## Mg2O6SiTi (Cm)
r²SCAN results
density: 3.392 g/cm³
mean distance to the nearest neighbour: 1.775 Å
lattice constant b: 3.004 Å
lattice constant c: 5.698 Å
β of the conventional cell: 100.8 °
mean distance from the Ti site to its 4 nearest neighbours: 1.807 Å

## Ge2Si4Ta2Zr (C2)
PBE results
density: 8.288 g/cm³
mean distance to the nearest neighbour: 2.649 Å
lattice constant a: 4.945 Å
lattice constant b: 8.506 Å
lattice constant c: 6.770 Å
β of the conventional cell: 90.03 °

## MgPbSe2 (P3m1)
rVV10 results
density: 4.934 g/cm³
mean distance to the nearest neighbour: 2.690 Å
lattice constant a: 4.310 Å
lattice constant c: 8.149 Å
mean distance from the Mg site to its 4 nearest neighbours: 2.614 Å

## CSi9 (I-4m2)
PBEsol results
density: 2.469 g/cm³
mean distance to the nearest neighbour: 2.241 Å
lattice constant a: 3.685 Å
lattice constant c: 26.23 Å
mean distance from the C site to its 4 nearest neighbours: 2.077 Å

## CoRh2 (Fm-3m)
PBEsol results
density: 10.04 g/cm³
mean distance to the nearest neighbour: 2.423 Å
lattice constant a: 5.595 Å
mean distance from the Rh site to its 4 nearest neighbours: 2.423 Å

## FeTa2Zr (P4/mmm)
LDA results
density: 12.89 g/cm³
mean distance to the nearest neighbour: 2.699 Å
lattice constant a: 3.022 Å
lattice constant c: 7.180 Å
mean distance from the Zr site to its 12 nearest neighbours: 3.012 Å

## Al4In4N5P3 (Pm)
PBE results
density: 4.551 g/cm³
mean distance to the nearest neighbour: 2.074 Å
lattice constant a: 5.121 Å
lattice constant b: 3.627 Å
lattice constant c: 14.35 Å
β of the conventional cell: 90.64 °

## MoSnTe4 (P3m1)
rev-vdW-DF2 results
density: 7.092 g/cm³
mean distance to the nearest neighbour: 2.884 Å
lattice constant a: 3.736 Å
lattice constant c: 14.04 Å
mean distance from the Te site to its 3 nearest neighbours: 2.885 Å

## Mg4O8SnTi (F-43m)
PBEsol results
density: 4.262 g/cm³
mean distance to the nearest neighbour: 1.947 Å
lattice constant a: 8.483 Å
mean distance from the Ti site to its 4 nearest neighbours: 1.849 Å

## thiospinel CoNi2S4, under biaxial strain of -1% in the (100) plane
PBE results
density: 4.927 g/cm³
mean distance to the nearest neighbour: 2.172 Å
shortest distance from Co to its first shell of neighbours: 2.129 Å
longest distance from Co to its first shell of neighbours: 2.134 Å
strain normal to the (100) plane: 0.979 %

## monoclinic C2Ca-III
PBEsol results
density: 2.260 g/cm³
mean distance to the nearest neighbour: 1.686 Å
lattice constant a: 7.077 Å
lattice constant b: 3.782 Å
lattice constant c: 7.357 Å
β of the conventional cell: 106.9 °
measured: density 2.17 g/cm³ (III, X-ray density), a = 7.226, b = 3.853, c = 7.376 Å (X-ray powder diffraction refinement, on the paper's own axes)

## Al2AsSb (P3m1)
PBEsol results
density: 4.014 g/cm³
mean distance to the nearest neighbour: 2.522 Å
lattice constant a: 4.183 Å
lattice constant c: 20.52 Å
mean distance from the Al site to its 4 nearest neighbours: 2.565 Å